Simulation summary

Crystal & Symmetry & Case & lab value & Functional & Remark & Result \\
\hline
YScN2 & Pmmn & +1.5% biaxial strain in the (001) plane & - & optB88-vdW & doubtful: the gap is so narrow that the bands may be crossed or inverted & calculated smallest direct gap 0.086 eV \\
ordered Zr$_{1.5}$Ti$_{1.5}$C$_2$ & C2, No. 5 & - & - & DFT-r2SCAN & - & enthalpy of formation -0.73 eV/atom \\
Al$_3$Ti$_4$ & P6/mmm, No. 191 & - & - & DFT-PBEsol & - & density of states within about 0.2 eV of the Fermi energy 0.592 states/eV per atom; G$_{Hill}$ 97.72 GPa; Young's modulus (Voigt–Reuss–Hill average) 231.6 GPa; C11 265.7 GPa; C12 45.14 GPa; C13 61.19 GPa \\
Sn$_2$Ru$_2$LaCa & P4mm, No. 99 & +1.5% biaxial strain in the (001) plane & - & rev-vdW-DF2 & - & V/N 25.4 Å^3/atom \\
BiIn$_2$LaTe$_4$ & P2/m, No. 10 & +2.4% biaxial strain in the (001) plane & - & DFT (LDA) & - & E$_{strain}$ 5.111 meV atom⁻¹; average of the two in-plane principal stresses (tension taken as positive) 1.028 GPa \\
ordered LaCl$_{1.5}$I$_{1.5}$ & P$\bar{6}$, No. 174 & - & - & DFT-r2SCAN & - & lowest zone-centre optic mode frequency (negative when imaginary) 61.62 cm-1; average electronic part of the relative permittivity 4.445; direction-averaged n(0) 2.108; optical anisotropy Δn (n$_e$ − n$_o$) 0.062 \\
ordered Cd$_{0.8}$Mg$_{0.2}$Se & I$\bar{4}$m2, No. 119 & - & - & mBJ & - & calculated smallest direct gap 2.175 eV \\
ordered Rb$_{0.5}$Na$_{0.25}$Li$_{0.25}$Br & P4mm, No. 99 & - & - & DFT-HSE06 & - & V/N 34.7 Å^3/atom \\
Al$_2$GaN$_3$ & P3m1, No. 156 & -2% biaxial strain in the (0001) plane & Al2GaN3 (alloy, P63mc): band gap 4.87 eV (film, optical transmittance and reflectance) & DFT-HSE06 & - & calculated bandgap energy 4.14 eV \\
ordered Hf$_{0.5}$Zr$_{0.5}$Pd$_2$ & F$\bar{4}$3m, No. 216 & - & - & WC & - & density of states within about 0.2 eV of the Fermi energy 0.951 states/eV per atom \\
chalcopyrite silver gallium disulfide & I$\bar{4}$2d, No. 122 & - & highest zone-centre phonon 368.3 cm⁻¹ (E(TO) mode) & WC & without LO-TO splitting & maximum zone-center phonon frequency (no LO-TO splitting) 355 cm-1 \\
Hf$_3$Te$_2$ & I4/mmm, No. 139 & +4.5% uniaxial strain along [100], other dimensions held & - & r²SCAN+rVV10 & - & density of states within about 0.2 eV of the Fermi energy 0.463 states/eV per atom; E$_{strain}$ 21.17 meV atom⁻¹; longitudinal stress in uniaxial tension (+) or compression (−) 6.066 GPa \\
InHf$_4$C$_2$Se & P$\bar{6}$m2, No. 187 & - & - & DFT-HSE06 & - & calculated bandgap energy 0.00 eV \\
Ru$_3$Ir & Cmmm, No. 65 & - & - & DFT-HSE06 & - & calculated bandgap energy 0.00 eV \\
In$_2$STe$_2$ & I4$_1$md, No. 109 & - & - & DFT-HSE06 & - & calculated bandgap energy 1.86 eV \\
SnAlMn & I4mm, No. 107 & - & - & DFT-HSE06 & doubtful: the cells may be in different spin or electronic states, so their differences needn't come from the stated change & enthalpy of formation 0.58 eV/atom \\